Calculated properties

According to DFT-HSE06, tetragonal In2GaAl2As5 [I-4m2] (using the In2GaAl2P5 cell parameters) has a calculated smallest direct gap of 1.876 eV.
At the optB86b-vdW level, Cd2I3Cl3 [C2] (+1% biaxial strain in the (001) plane) shows a calculated smallest direct gap of 2.436 eV.
At the DFT-HSE06 level, orthorhombic Sc2FeRuIn2 [Amm2] (+1.2% [100] uniaxial strain) shows a calculated smallest direct gap of 0.891 eV, an energy relative to the unstrained cell of 1.461 meV/atom and a uniaxial stress, positive in tension of 2.185 GPa.
According to DFT-HSE06, monoclinic Ba2Nb2O7 [C2/m] (-1.5% [010] uniaxial strain) has a calculated smallest direct gap of 5.827 eV.
At the DFT-HSE06 level, tetragonal ordered Ga0.2Al0.8Sb [I-4m2] shows a calculated smallest direct gap of 1.507 eV. As measured, Ga0.2Al0.8Sb (alloy, F-43m) has a band gap of 1.49 eV (300 K, cast ingot, p-type 8.6e17 to 2.8e18 cm-3, optical).
At the HISS+SOC level, Ba2SrNAs [P4/mmm] shows a calculated smallest direct gap of 0.693 eV and a hole mass (harmonic mean over directions) of 0.425 m_e.
At the DFT-PBEsol level, Al2S3 [I41md] (on the lattice of Ga2S3) shows a calculated smallest direct gap of 3.045 eV. In experiments on unstrained Al2S3 (α, P61), the band gap is 4.1 eV (300 K).
At the DSH level, Ca2PbSe3 [P-3m1] shows a calculated smallest direct gap of 2.606 eV.
At the SCAN0 level, trigonal AlBPSb [P3m1] shows a calculated smallest direct gap of 2.661 eV.
According to DSH, rhombohedral AlN [R3m] (-0.8% [0001] uniaxial strain) has a calculated smallest direct gap of 6.466 eV. Measurements on AlN (F-43m) find a smallest direct gap of 5.93 eV (film, spectroscopic ellipsometry).
According to DFT-HSE06, monoclinic Rb2H2Se [C2/c] (using the Rb2H2Te cell parameters) has a calculated smallest direct gap of 3.513 eV.
According to DFT-HSE06, trigonal HgCd3S2Te2 [P3m1] (using the HgZn3S2Te2 cell parameters) has a calculated smallest direct gap of 0.632 eV.
At the PBE0 level, orthorhombic Mg2ZnCdTi2O8 [Imm2] shows a calculated smallest direct gap of 4.711 eV, a shear modulus (Hill average) of 64.65 GPa, a Young's modulus (Hill average) of 171.1 GPa, a Poisson's ratio (Hill average) of 0.323, a longitudinal speed of sound in a polycrystal of 7.209 km/s and a transverse speed of sound in a polycrystal of 3.687 km/s.
According to DFT-HSE06, Sn2Ge2SSe3 [R3m] (-1.5% uniaxial strain along [11-20]) has a calculated smallest direct gap of 0.444 eV, an energy relative to the unstrained cell of 0.923 meV/atom and a uniaxial stress, positive in tension of -0.771 GPa.
According to DFT-HSE06, monoclinic Ga2O3 (-1.6% [100] uniaxial strain) has a calculated smallest direct gap of 4.188 eV. Measurements on unstrained Ga2O3 (β, C2/m) find a smallest direct gap of 4.9 eV (ARPES).
According to DFT-HSE06, trigonal InGaAlN3 [P3m1] (biaxial ε∥ = -3%, (11-20) plane) has a calculated smallest direct gap of 2.072 eV.
According to r2SCAN+rVV10, trigonal Pb2CdI6 [P-31m] has a calculated smallest direct gap of 2.912 eV.
According to evGW@r2SCAN, ZnTlAlSe3Te [P1] (-1% biaxial strain in the (001) plane) has a calculated smallest direct gap of 1.574 eV.
At the evGW@r2SCAN level, KBa2AsO5 [Immm] shows a calculated smallest direct gap of 4.749 eV.
At the DFT (LDA) level, InGa3P4 [P3m1] shows a calculated smallest direct gap of 0.727 eV.
At the M05 level, trigonal Al6PAs2Sb3 [P3m1] (biaxial ε∥ = -1.5%, (0001) plane) shows a calculated smallest direct gap of 1.655 eV.
At the vdW-DF3-opt2 level, orthorhombic Zr3As2O3 [Cmcm] shows a calculated smallest direct gap of 0.329 eV.
According to DFT-HSE06, Ba2LaNbO6 [R-3] (-1.6% biaxial strain in the (0001) plane) has a calculated smallest direct gap of 4.750 eV.
At the DSH level, rhombohedral Co4P4SeS3 [R3] shows a calculated smallest direct gap of 2.503 eV.
At the DFT-PBEsol level, trigonal ZnH2CdO2Cl2 [P3m1] shows a calculated smallest direct gap of 2.563 eV.
At the DFT-HSE06 level, K2Na2TiTe4 [C222] shows a calculated smallest direct gap of 2.195 eV.
According to DFT-HSE06, rhombohedral SnSc2Se4 [R-3m] has a calculated smallest direct gap of 1.588 eV and a hole mass (harmonic mean over directions) of 0.617 m_e.
According to DFT (LDA), tetragonal ScGaAl2N4 [P4mm] has a calculated smallest direct gap of 0.643 eV.
At the GW (G₀W₀@r2SCAN) level, rhombohedral ordered In0.6Al0.4As [R3m] (uniaxially strained by +4.5% along [0001], zero transverse strain) shows a calculated smallest direct gap of 0.593 eV.
At the DFT (LDA) level, rhombohedral RbLi2As [R3m] (remark: doubtful: the gap is so narrow that the bands may be crossed or inverted) shows a calculated smallest direct gap of 0.073 eV.
According to DFT-PBEsol, AgGaTe2O8 [C2/m] has a calculated smallest direct gap of 0.437 eV.
According to DD-r2SCANH, orthorhombic CsHO [Cmc21] ((001) biaxial strain, ε∥ = +3%, ε⊥ = 0) has a calculated smallest direct gap of 7.311 eV.